Crystal & Space group & System & measured & Theory & Remark & Result \\
\hline
spinel MgV2O4 & Fd-3m, #227 & - & - & PBEsol & not the ground state & magnetic moment per atom 0.54 μ_B/atom \\
HfWGeSi3 & P4mm, #99 & - & - & PET-OMAD-S (machine-learned potential) & - & second-order elastic constant C44 141.9 GPa; isotropic Poisson ratio (VRH) 0.224; v_L (polycrystal) 5.688 km/s; speed of sound (shear waves, polycrystal) 3.390 km/s; Debye temperature from elastic constants 453.9 K \\
TlLaHgBr6 & P312 & at 1 GPa & - & TM & - & volume 34.8 Å3/atom \\
defect stannite ZnGa2Se4 & I-42m, #121 & - & band gap 2.44 eV (defective stannite, single crystal, 0 K, temperature-dependent optical absorption) & LC-ωPBE & - & theoretical minimum direct band gap 6.619 eV \\